{"formula": "lithium niobate", "sg": "R3̄", "xc": "hybrid DFT (HSE06)", "volume [Å³/atom]": 11.9, "experiment": "volume = 11.26 Å³/atom (diffraction)"}
{"formula": "Fe₂(PO₄)F₃", "sg": "Ima2", "xc": "DFT-PBE", "volume [Å³/atom]": 16.5}
{"formula": "Ni8O9", "sg": "I4/mmm", "xc": "r2SCAN+U", "volume [Å³/atom]": 9.4}
{"formula": "SrYOs3Si3", "sg": "P4/nmm", "xc": "DFT (r2SCAN)", "volume [Å³/atom]": 18.8}
{"formula": "AgCoMn₂Se₄", "sg": "I4̄", "xc": "DFT (r2SCAN)", "volume [Å³/atom]": 23.9}
{"formula": "HfZrIr₂Sn₂", "sg": "P6̄", "xc": "DFT (r2SCAN)", "volume [Å³/atom]": 19.1}
{"formula": "BaNb₂(CN)₆", "sg": "P6/mmm", "xc": "DFT (r2SCAN)", "volume [Å³/atom]": 16.1}
{"formula": "NiCSe", "sg": "P2₁3", "case": "non-spin-polarized", "xc": "DFT-PBE", "volume [Å³/atom]": 12.1}
{"formula": "KCdAs", "sg": "P4/nmm", "xc": "r2SCAN+rVV10", "volume [Å³/atom]": 26.9}
{"formula": "Ba₂HgO₂I₂", "sg": "C2/m", "xc": "DFT (r2SCAN)", "volume [Å³/atom]": 29.6}
{"formula": "KPrPdO₃", "sg": "C2/m", "xc": "DFT-PBE", "volume [Å³/atom]": 16.4, "experiment": "volume = 15.59 Å³/atom (294 K, diffraction)"}
{"formula": "AgCdAs", "sg": "F4̄3m", "xc": "DFT (r2SCAN)", "volume [Å³/atom]": 22.0}
{"formula": "La₃PrFe₄O₁₂", "sg": "Pm", "xc": "r2SCAN+U", "volume [Å³/atom]": 12.2}
{"formula": "TiCrAs", "sg": "P-62m", "xc": "DFT (LDA)", "volume [Å³/atom]": 13.2}
{"formula": "Na₂SnS₃", "sg": "P2₁", "xc": "DFT (r2SCAN)", "volume [Å³/atom]": 23.5}
{"formula": "CaPt₄Si₃", "sg": "P4/mmm", "xc": "DFT (r2SCAN)", "volume [Å³/atom]": 16.6}
{"formula": "K₂CaCdAs₂", "sg": "Ibam", "xc": "HSEsol", "volume [Å³/atom]": 29.5}
{"formula": "CoCr₅S₈", "sg": "P1̄", "xc": "DFT (r2SCAN)", "volume [Å³/atom]": 16.2}
{"formula": "half-Heusler TiNiSb", "xc": "r2SCAN+rVV10", "volume [Å³/atom]": 17.1, "experiment": "volume = 16.87 Å³/atom (diffraction)"}
{"formula": "arsenic(III) oxide", "sg": "P2/c", "xc": "DFT-PBE", "volume [Å³/atom]": 14.6, "experiment": "As2O3 (P21/c): volume = 16.56 Å³/atom (diffraction)"}
{"formula": "V₃ReOs₂Be₂", "sg": "C2", "xc": "DFT-PBE", "volume [Å³/atom]": 12.6}
{"formula": "Eu8Bi4H2O", "sg": "I4/mmm", "xc": "r2SCAN+rVV10", "volume [Å³/atom]": 27.2}
{"formula": "RbAlMoI₇", "sg": "Cmc2₁", "xc": "r2SCAN+rVV10", "volume [Å³/atom]": 39.5}
{"formula": "NaTiTaO₅", "sg": "C2/c", "xc": "r2SCAN+U", "volume [Å³/atom]": 13.5}
{"formula": "calcium tantalum oxynitride", "sg": "P2₁2₁2₁", "xc": "HSE06+D3", "volume [Å³/atom]": 11.9}
{"formula": "K₂NbHO₃", "sg": "I4mm", "xc": "DFT (r2SCAN)", "volume [Å³/atom]": 15.4}
{"formula": "CrMnSn₄", "sg": "P4/nbm", "xc": "DFT (r2SCAN)", "volume [Å³/atom]": 21.4}
{"formula": "Zn3MnSe4", "sg": "P-43m", "xc": "DFT (r2SCAN)", "volume [Å³/atom]": 23.4}
{"formula": "LiPtAl₂", "sg": "Fm3̄m", "xc": "DFT (r2SCAN)", "volume [Å³/atom]": 13.8, "experiment": "volume = 13.44 Å³/atom (diffraction)"}
{"formula": "CuHgPS₄", "sg": "Pna2₁", "xc": "r2SCAN+rVV10", "volume [Å³/atom]": 20.3}
{"formula": "LiCa2AlSi2", "sg": "Pmc21", "xc": "DFT (r2SCAN)", "volume [Å³/atom]": 20.8}
{"formula": "S₃O₄Cl₆", "sg": "C2", "xc": "r2SCAN+D4", "volume [Å³/atom]": 26.7}